{"compound": "SrFe₂As₂", "space_group": "I4/mmm, no. 139", "method": "r2SCAN", "volume [Å³ per atom]": 20.0, "observed": "volume 19.04 Å³/atom (diffraction)"}
{"compound": "HgIn2Se4", "space_group": "I-4", "method": "PBEsol", "energy of formation [eV per atom]": -0.44}
{"compound": "orpiment (As₂S₃)", "system": "r2SCAN+rVV10 optimized structure", "method": "evGW0", "calculated band gap [eV]": 3.13, "observed": "band gap 2.6 eV (orpiment, approximate)"}
{"compound": "DyCuGe", "space_group": "P6₃mc, no. 186", "method": "optB86b-vdW", "longitudinal speed of sound [km/s]": 4.44, "transverse speed of sound [km/s]": 2.59, "Debye temperature [K]": 320}
{"compound": "wolframite NiWO₄", "method": "rVV10", "energy of formation [eV per atom]": -1.89, "observed": "formation enthalpy -1.95 eV/atom (298 K, Kubaschewski's thermochemical tables)"}
{"compound": "Bi4Ge3O12", "space_group": "I-43d", "method": "B3LYP", "elastic constant C33 [GPa]": 99.8, "elastic constant C44 [GPa]": 40.7, "elastic constant C66 [GPa]": 40.7, "observed": "C44 43.6 GPa (single crystal, 298 K)"}
{"compound": "Rb₃Sb₂Br₉", "space_group": "P3̄m1, no. 164", "system": "r2SCAN+rVV10 optimized structure", "method": "HSE06 with spin-orbit coupling", "calculated band gap [eV]": 2.20, "observed": "optical gap 2.48 eV"}
{"compound": "chalcopyrite ZnGeAs2", "space_group": "I-42d", "method": "r2SCAN", "energy of formation [eV per atom]": -0.23, "observed": "formation enthalpy -0.19 eV/atom"}
{"compound": "omeiite (OsAs2)", "space_group": "Pnnm", "method": "r2SCAN0", "volume [Å³ per atom]": 16.6, "observed": "volume 16.82 Å³/atom (diffraction)"}
{"compound": "KYbW₂O₈", "space_group": "C2/c, no. 15", "method": "r2SCAN+rVV10", "cohesive energy [eV per atom]": 6.28}
{"compound": "Tl₂Hg₃S₄", "space_group": "C2/c, no. 15", "method": "B3LYP", "remark": "it relaxed far from the starting structure", "volume [Å³ per atom]": 34.5, "observed": "volume 25.07 Å³/atom (293 K, diffraction)"}
{"compound": "NiPS3", "space_group": "C2/m", "method": "r2SCAN+D3", "remark": "in its own antiferromagnetic order", "net moment [μB per atom]": 0.00}
{"compound": "Nb3Se5Cl7", "space_group": "P21/m", "system": "on the r2SCAN+rVV10 structure", "method": "DD-r2SCANH with spin-orbit coupling", "calculated band gap [eV]": 2.54, "observed": "band gap 1.49 eV (monoclinic, 300 K)"}
{"compound": "BaEr₂ZnO₅", "space_group": "Pnma, no. 62", "method": "RPBE", "remark": "4f levels left out", "calculated least direct gap [eV]": 3.08}
{"compound": "Na3Sn2ClF6", "space_group": "R-3c", "system": "on the r2SCAN structure", "method": "an optimally tuned hybrid with spin-orbit coupling", "calculated band gap [eV]": 5.83, "observed": "band gap 3.88 eV (UV-vis-NIR diffuse reflectance)"}
{"compound": "CsHoZnTe₃", "space_group": "Cmcm, no. 63", "method": "HSE06+D3", "volume [Å³ per atom]": 33.4, "observed": "volume 35.31 Å³/atom (153 K, diffraction)"}
{"compound": "NaVSi₂O₆", "space_group": "C2/c, no. 15", "method": "rVV10", "bulk modulus [GPa]": 113, "observed": "bulk modulus 114.7 GPa (single crystal, single-crystal XRD in diamond-anvil cell to 11 GPa)"}
{"compound": "PbVO2(SeO3)F", "space_group": "Pbca", "method": "PBE", "energy of formation [eV per atom]": -1.71}
{"compound": "Ni31Si12", "space_group": "P321", "method": "LDA", "elastic constant C33 [GPa]": 360, "elastic constant C44 [GPa]": 66.7, "elastic constant C66 [GPa]": 82.1}
{"compound": "hcp Re", "space_group": "P63/mmc", "method": "HSEsol", "elastic constant C33 [GPa]": 788, "elastic constant C44 [GPa]": 161, "elastic constant C66 [GPa]": 220, "observed": "C33 682.7 GPa (single crystal, 298 K, adiabatic), C44 162.5 GPa (single crystal, 298 K, adiabatic), C66 171.4 GPa (hexagonal, single crystal, 298 K)"}
{"compound": "Na₂Ta₄O₁₁", "space_group": "R3̄c, no. 167", "method": "BEEF-vdW", "volume [Å³ per atom]": 12.4, "observed": "volume 11.92 Å³/atom (293 K, diffraction)"}
{"compound": "NiSO₄", "space_group": "Cmcm, no. 63", "method": "HSEsol", "calculated least direct gap [eV]": 5.15}
{"compound": "Y3Sc2Al3O12", "space_group": "Ia-3d", "method": "r2SCAN+D4", "volume [Å³ per atom]": 11.6, "observed": "volume 11.55 Å³/atom (diffraction)"}
{"compound": "CrB-type ZrNi", "method": "BLYP", "lattice constant a [Å]": 3.373, "lattice constant b [Å]": 10.102, "lattice constant c [Å]": 4.095, "observed": "a = 3.268, c = 4.101 Å (on the paper's own axes)"}